DFT results

| compound | symmetry | case | observed | functional | remark | result |
|---|---|---|---|---|---|---|
| trigonal CoLiNa2H6 | P-3m1 | neutral Li antisite on the Co site (Li_Co), cell size N_atoms = 60 | - | DD-r²SCANH | doubtful | computed max. energy gap near EF 3.039 eV |
| RbScS2O8 | P-3 | neutral H interstitial, 36-atom cell | - | DFT (PBEsol) | - | computed max. energy gap near EF 3.889 eV; computed highest occupied to lowest unoccupied eigenvalue gap 3.889 eV |
| CuAu-ordered InCuS2 | P-4m2 | Ag-for-Cu substitution (Ag_Cu), 12.5% Ag-doped | undoped InCuS2 (tetragonal, I-42d): band gap = 1.5 eV (direct) | r²SCANh+SOC | - | computed max. energy gap near EF 0.995 eV; computed highest occupied to lowest unoccupied eigenvalue gap 0.995 eV |
| monoclinic Al5SiAs2Sb4 | Cm | distant pair | - | HSE06 hybrid DFT | - | computed max. energy gap near EF 0.303 eV; computed highest occupied to lowest unoccupied eigenvalue gap 0.000 eV |
| monoclinic TaAt4 | C2/m | - | - | r²SCAN+rVV10 | - | computed max. energy gap near EF 0.309 eV; computed highest occupied to lowest unoccupied eigenvalue gap 0.309 eV |
| rhombohedral ordered Sc0.4Ga0.2Al0.4N | R3m | neutral vacant Al site (Va_Al) (site 1 of 2), cell size N_atoms = 40 | - | HSE06 hybrid DFT | - | computed max. energy gap near EF 0.929 eV; computed highest occupied to lowest unoccupied eigenvalue gap 0.000 eV |
| monoclinic SnGa2CdO6 | C2/c | Bi-for-Sn substitution (Bi_Sn), 1 out of 4 | - | HSE06 hybrid DFT | doubtful | computed max. energy gap near EF 1.132 eV |
| tetragonal ordered Hg0.5Zn0.5Se0.25Te0.75 | P-4m2 | Cl-for-Te substitution (Cl_Te) (next to 2 Hg and 2 Zn), 1 out of 12 | - | HSE06 hybrid DFT | - | computed max. energy gap near EF 0.552 eV; computed highest occupied to lowest unoccupied eigenvalue gap 0.000 eV |
| rhombohedral Bi2Se3 | R-3m | Ir substituting for Bi, 1 in 14 | undoped Bi2Se3 (quintuple-layer structure, R-3m): band gap = 0.3 eV (ARPES) | evGW0@r²SCAN | - | computed max. energy gap near EF 0.450 eV; computed highest occupied to lowest unoccupied eigenvalue gap 0.450 eV |
| monoclinic AlGa5N3Sb3 | Cm | - | - | HSE06 hybrid DFT | - | computed max. energy gap near EF 0.421 eV; computed highest occupied to lowest unoccupied eigenvalue gap 0.421 eV |
| monoclinic Tl5Nb2S4Br9 | C2/m | Pb-for-Tl substitution (Pb_Tl) (6-fold site), 1 out of 10 | - | optB88-vdW | - | computed max. energy gap near EF 1.583 eV; computed highest occupied to lowest unoccupied eigenvalue gap 0.000 eV |
| orthorhombic ordered In0.625Ga0.375As | Pmm2 | S-for-As substitution (S_As) (site 1 of 6), 1 out of 16 | - | HSE06 hybrid DFT | - | computed max. energy gap near EF 0.438 eV; computed highest occupied to lowest unoccupied eigenvalue gap 0.000 eV |
| orthorhombic ordered MgS0.25Te0.75 | Pmm2 | neutral vacant Mg site (Va_Mg) (next to 4 Te), cell size N_atoms = 32 | - | DD-r²SCANH | - | computed max. energy gap near EF 1.812 eV; net μ_spin per cell 1.999 Bohr magnetons; highest spin magnetic moment among all atomic sites 0.321 Bohr magnetons |
| rhombohedral ordered Cd0.5Zn0.5S0.75Se0.25 | R3m | neutral vacant Cd site (Va_Cd) (site 1 of 2), cell size N_atoms = 32 | - | DFT (PBEsol) | doubtful: the moment doesn't fit the electron count, so bands are partly filled on this k-mesh | computed max. energy gap near EF 1.199 eV; computed highest occupied to lowest unoccupied eigenvalue gap 0.000 eV |
| orthorhombic SnMn2S4 | Cmmm | Br-for-S substitution (Br_S) (5-fold site), 1 out of 16 | - | r2SCAN meta-GGA | - | computed max. energy gap near EF 0.565 eV; computed highest occupied to lowest unoccupied eigenvalue gap 0.000 eV |
| rhombohedral Ba4N2FBr | R-3m | C-for-N substitution (C_N), 1 out of 8 | - | HSE06 hybrid DFT | - | computed max. energy gap near EF 1.191 eV; computed highest occupied to lowest unoccupied eigenvalue gap 1.191 eV; net μ_spin per cell 1 Bohr magnetons; highest spin magnetic moment among all atomic sites 0.681 Bohr magnetons |